According to HSE06@PBE, GeSi<sub>2</sub> (C2/m) (-3% uniaxial strain parallel to [100]) has a calculated band gap E<sub>g</sub> of 0.7 eV.
According to DFT-PBEsol, Pd<sub>3</sub>Rb<sub>2</sub>Se<sub>4</sub> (Fddd) (-0.75% biaxial strain parallel to (001)) has a calculated band gap E<sub>g</sub> of 0.8 eV.
According to r2SCAN+rVV10, NbLi<sub>4</sub>O<sub>4</sub> (I4/m) (under 12 GPa pressure) has a calculated band gap E<sub>g</sub> of 0.0 eV.
At the DFT (LDA) level, Li2ScTa (Pmm2) (+0.75% uniaxial strain along [100]) shows a calculated band gap E<sub>g</sub> of 0.0 eV.
At the B3LYP level, O3-type CrNaS<sub>2</sub> shows a calculated band gap E<sub>g</sub> of 2.8 eV.
At the DFT (LDA) level, Pt<sub>3</sub>TiSSe<sub>7</sub> (Pm) (+2.4% uniaxial strain parallel to [010]) shows a calculated band gap E<sub>g</sub> of 0.0 eV.
At the DFT-PBE level, TiSi2O6 (C222) (+2% uniaxial strain along [100]) shows a calculated band gap E<sub>g</sub> of 4.2 eV.
At the HSE06@PBE level, ordered In<sub>0.5</sub>Ga<sub>0.5</sub>N (P3m1) (under 6 GPa pressure) shows a calculated band gap E<sub>g</sub> of 1.3 eV. Experimentally, In0.5Ga0.5N (alloy, wurtzite, P63mc) has a band gap of 1.75 eV (film, 295 K, optical absorption).